crystal & symmetry & system & theory & remark & result & measured \\
\hline
KSbZn & P6$_{3}$mc & lattice parameters set to KSnSb values & PET-OMAD-S (machine-learned potential) & without LO-TO splitting & top optical phonon 228 cm-1 & - \\
TaO2F & P4/mmm & - & rSCAN & - & volume 15.1 Å³/atom & - \\
Ba$_{3}$HfO$_{9}$Zr$_{2}$ & Cmmm & under biaxial strain of +3% in the (001) plane & HSE06@PBE & - & computed band gap 4.88 eV & - \\
Mo$_{2}$NbS$_{8}$Ta & Imm2 & - & PBE+D3(BJ) & - & volume 18.0 Å³/atom & - \\
Ge$_{7}$Sn & R3 & - & r²SCAN & - & computed band gap 0.00 eV & Ge7Sn (alloy, Fd-3m): band gap = 0.44 eV (film, 295 K, micro-photoluminescence peak of the direct band-edge emission) \\
MgVAsO6 & Cm & - & r²SCAN & - & lattice constant a 9.529 Å; lattice constant b 3.597 Å; lattice constant c 6.579 Å; density 3.729 g/cm³; mean distance to the nearest neighbour 1.733 Å; β of the conventional cell 103.5 ° & - \\
body-centered cubic Mo & - & - & LDA & - & volume 15.1 Å³/atom & volume = 15.58 Å³/atom (diffraction) \\
GeHf$_{2}$Sn & P3m1 & - & LDA & doubtful: it includes the strain energy of another functional's geometry & energy of formation 0.42 eV/atom & - \\
I$_{6}$PbSrTl$_{2}$ & C2/m & under biaxial strain of -1.5% in the (001) plane & GGA-PBE & - & computed smallest direct gap 2.455 eV & - \\
N$_{5}$Nb$_{4}$V & C2/m & - & HSE06 & not the ground state & net moment 0.18 μB/atom & - \\
AlGa$_{6}$InN$_{8}$ & P$\bar{4}$2m & under biaxial strain of +2.4% in the (001) plane & GGA-PBE & - & computed smallest direct gap 1.221 eV & - \\
TmCo3Ag2 & P6/mmm & - & PET-OMat-S (machine-learned potential) & - & bulk modulus 119 GPa & - \\
BiPPbSn & R3m & 4 GPa & GGA-PBE & - & change in volume -12.97 % & - \\
Al$_{2}$HfO$_{6}$Sn & P4/mmm & - & GGA-PBE & - & lowest optical phonon at the zone centre (negative if imaginary) -217.6 cm⁻¹ & - \\
Co$_{3}$Mo$_{3}$Ta$_{2}$ & Amm2 & 5 GPa & GGA-PBE & - & longest distance from Co to its first shell of neighbours 3.115 Å; change in volume -2.152 % & - \\
BaO$_{6}$SrZr$_{2}$ & Pmm2 & -1% [010] uniaxial strain & GGA-PBEsol & - & lattice constant a 4.163 Å; lattice constant b 8.222 Å; lattice constant c 4.184 Å; density 5.836 g/cm³; mean distance to the nearest neighbour 2.204 Å; shortest distance from Sr to its first shell of neighbours 2.708 Å & - \\
PtSe$_{4}$Sn & - & two-dimensional crystal & PW91 & - & computed smallest direct gap 1.437 eV & - \\
hcp Ag & P6$_{3}$/mmc & (0001) plane strained biaxially by -3.6%, remaining dimensions unchanged & PBE+D3(BJ) & - & density of states within about 0.2 eV of the Fermi level 0.280 states/eV per atom; mean Fermi velocity 13.40 10⁵ m/s; mean in-plane stress, positive in tension -12.19 GPa & - \\
AlScTe$_{3}$ & P3m1 & - & PBE+D3(BJ) & doubtful: the gap is so narrow that the bands may be inverted & mean electron mass 0.52 m_e & - \\
cubic CaHfO$_{3}$ & - & 6 GPa & WC & - & mean electron mass 0.48 m_e & - \\
WZ AlAs & - & - & GGA-PBEsol & - & energy relative to the zinc blende structure 4.70 meV/atom & - \\
BiP$_{2}$ & P2$_{1}$/m & - & PBE+D3(BJ) & - & density of states within about 0.2 eV of the Fermi level 0.307 states/eV per atom & - \\
2H-GaP & - & - & GFN1-xTB (tight binding) & - & elastic constant C44 31.51 GPa & - \\
CoLiNbO$_{4}$ & P4$_{3}$22 & - & HSE03 & - & net moment 0.43 μB/atom & - \\